Computed values

Q: What does WC give for monoclinic Pt2AgAuGa4 (space group Pm) (remark: doubtful: it includes the strain energy of another functional's geometry)?
A: The mixing enthalpy with respect to Pmc21 PtAuGa2 and Pmc21 PtAgGa2 is -2.420 meV/atom.

Task: estimate the MACE-MPA-0 (machine-learned potential) result for WIrCo2 (space group Cmcm) (remark: without LO-TO splitting).
Answer: highest phonon wavenumber at q = 0 (without LO–TO splitting) 257 1/cm

Q: What does HSE give for a neutral H interstitial in In6GaP4As3 (space group Cm) (28-atom cell)?
A: The calculated max. energy gap near EF is 0.739 eV and the calculated energy gap between occupied and unoccupied states is 0.000 eV.

Q: What does GGA-PBEsol give for the (11-20) hexagonal SrNiCuSi surface (space group P-6m2) (slab thickness = 10.1 Å)?
A: The density of states within about 0.2 eV of the Fermi energy is 0.634 states/eV per atom.

Task: estimate the r2SCAN+D4 result for a neutral missing Te atom (VTe) (site 3 of 4) in rhombohedral Sb4SSeTe4 (space group R3m) (40 atoms per supercell).
Answer: calculated energy gap between occupied and unoccupied states 0.134 eV

Task: estimate the HSE result for the (101) tetragonal CaMnSb2 surface (space group P4/nmm) (slab thickness = 4.0 Å) (remark: not the ground state).
Answer: magnetic moment 1.2 Bohr magnetons per atom

Q: What does optB88-vdW give for D03 Mn3Si (remark: doubtful)?
A: The density of states within about 0.4 eV of the Fermi energy is 0.981 states/eV per atom, the spin polarization near the Fermi level is 64.91 % and the largest on-site spin moment is 2.188 μ_B.
When it is measured, the ordered moment is 1.72 μB (D0_3, for Mn, 4.2 K, C site).

Task: estimate the HSE result for monoclinic K2MoO3S (space group C2/m).
Answer: cell parameter a 13.04 angstrom, unit-cell edge length b 6.209 angstrom and length of lattice vector c 7.757 angstrom

Q: What does HSE give for Hf3Zr3Co4Si6 (space group Amm2)?
A: The density of states within about 0.4 eV of the Fermi energy is 0.514 states/eV per atom.

Q: What does r²SCAN give for a neutral N interstitial (N(i)) in monoclinic Mg6Pd5Sn (space group C2/m) (24 atoms per supercell)?
A: The density of states within about 0.4 eV of the Fermi energy is 0.299 states/eV per atom.

Task: estimate the HSE result for the (110) orthorhombic RbIO3 surface (space group Pmn21) (slab thickness = 10.9 Å).
Answer: calculated Eg (direct) 4.654 eV
When bulk RbIO3 (R3m) is measured, the optical gap is 4.0 eV (at an unstated temperature).

Task: estimate the HSE06@PBE result for Se substituting for S (site 2 of 4) in SnPtS4 (space group P3m1) (1 in 16).
Answer: calculated max. energy gap near EF 1.246 eV and calculated energy gap between occupied and unoccupied states 1.246 eV

Q: What does HSE06+D3(BJ) give for a substitutional P impurity at the Se site (PSe) (site 4 of 4) in orthorhombic Mo3ReSe8 (space group Imm2) (substituted fraction x = 1/16)?
A: The density of states within about 0.4 eV of the Fermi energy is 0.126 states/eV per atom.

Q: What does GGA-PBEsol give for a substitutional Ta impurity at the Ti site (TaTi) in a sheet of TiS2 (x_Ta = 11.1%)?
A: The density of states within about 0.4 eV of the Fermi energy is 0.317 states/eV per atom.

Q: What does r²SCAN give for tetragonal Hf4Ni3P8 (space group P-4m2)?
A: The density of states within about 0.4 eV of the Fermi energy is 0.387 states/eV per atom.

Q: What does PET-OMat-S (machine-learned potential) give for tetragonal BaTiNiAs2 (space group I-4m2)?
A: The softest optical mode frequency at q = 0 (negative if unstable) is 81.45 1/cm.